Crystal; Space group; System; Functional; Remark; net spin moment [μ_B/atom]; lab value
URuIn₅; P4/mmm, no. 123; -; HSEsol; not the ground state; 0.41; -
monoclinic iron(III) niobate; P2/c, no. 13; (001) in-plane biaxial strain of +2%; HSE06; -; 0.83; -
Mg₂MoInO₆; R3, no. 146; biaxially strained by +2% in the (0001) plane, cell otherwise fixed; r2SCAN; -; 0.10; -
Sr₄Hf₃RuO₁₂; P4/mmm, no. 123; at the lattice parameters of Ba₄Hf₃RuO₁₂; PBEsol; -; 0.08; -
Pt₂CoNi₉; P4/mmm, no. 123; -; PBEsol; -; 0.67; -
FeCo₂S₄; C2/m, no. 12; -; HSE06; doubtful: the cell isn't fully relaxed; 0.57; -
Heusler Co₂MnGa; -; biaxially strained by +3.6% in the (001) plane, cell otherwise fixed; WC; -; 1.04; unstrained Co2MnGa (L21 full Heusler (Cu2MnAl type), Fm-3m): saturation moment per atom 1.012 μB (magnetometry)
NaCrSe₂; P-3m1, no. 164; -; HISS; -; 0.75; NaCrSe2 (R-3m): saturation moment per atom 0.75 μB (single crystal, in a saturating field, 2 K, SQUID magnetometry)
CoRhCl6; R-3; -; r2SCAN; -; 0.50; -
MnFe₂PtPd₂; P4mm, no. 99; at the lattice parameters of MnFe₂PtNi₂; HSE03; -; 0.00; -
hexagonal tricobalt nitride; -; biaxially strained by -1.5% in the (11-20) plane, cell otherwise fixed; PBEsol; doubtful; 0.57; -
Mn₃Al₅; Cmmm, no. 65; (001) in-plane biaxial strain of +1.5%; AM05; -; 0.00; -
Mn₂Fe₃Al₄; P-3m1, no. 164; pressurized to 8 GPa; LDA; -; 0.53; -
2H-vanadium ditelluride; P6₃/mmc, no. 194; -; r2SCAN+D3(BJ); -; 0.33; -
BaCo₂Cl₆; P-31m, no. 162; -; rSCAN; -; 0.67; -
Mn₂Hf₂CSi₂; I4/mmm, no. 139; magnetic moments reversed on every other (001) plane; LDA; -; 0.00; -
Sc₂HfTiRu₂Co₂; P4mm, no. 99; -; PBEsol; -; 0.00; -
Ti₃VS₃Se₅; P3m1, no. 156; under uniaxial strain of -1.5% in the [1-100] direction; rev-vdW-DF2; -; 0.06; -
Ca₂VO₄; Pbam, no. 55; in the ferromagnetic phase; r2SCAN+SOC; -; 0.14; -
NbCo₃; I4/mmm, no. 139; pressurized to 1.5 GPa; PBEsol; -; 0.46; NbCo3 (C15, Fd-3m) at ambient pressure: saturation moment per atom 0.128 μB
TiTa4Fe5; P4/mmm; -; r2SCAN; -; 0.39; -
WPt₂Co; Cmcm, no. 63; -; v2-sregTM; -; 0.17; -
NpSn₃; Pm-3m, no. 221; -; optPBE-vdW; -; 0.00; -
Ag₂CoGeSe₄; Pmn2₁, no. 31; all spins aligned parallel; LDA; doubtful: this method may have relaxed the cell to another structure than the given one; 0.27; -
Eu2Au4AgSn3; P-4m2; -; PBEsol; -; 1.39; -
CaCoF₅; C2/m, no. 12; (001) in-plane biaxial strain of -3%; HSE06; -; 0.00; -
RuCo₄NiGa₂; R-3m, no. 166; -; OFR2; -; 0.95; -
RuCo₄Ag₃; Pmmm, no. 47; -; PBEsol; -; 1.01; -
CoAgNi₆; P2/m, no. 10; -; HSE06; doubtful: the cell isn't fully relaxed; 0.89; -
Ba₂MnB₂O₆; C2/m, no. 12; magnetic moments reversed on every other (010) plane; DD-RSH-CAM; -; 0.00; -
MnC2N2S2; C2/m; spins parallel; r2SCAN+D3(BJ); -; 0.71; -
cubic BaFeO₃; Pm-3m, no. 221; uniaxial ε_[111] = +2.4%, ε⊥ = 0; r2SCAN; -; 0.80; unstrained BaFeO3 (cubic perovskite, Pm-3m): saturation moment per atom 0.7 μB (powder, in a saturating field, magnetisation)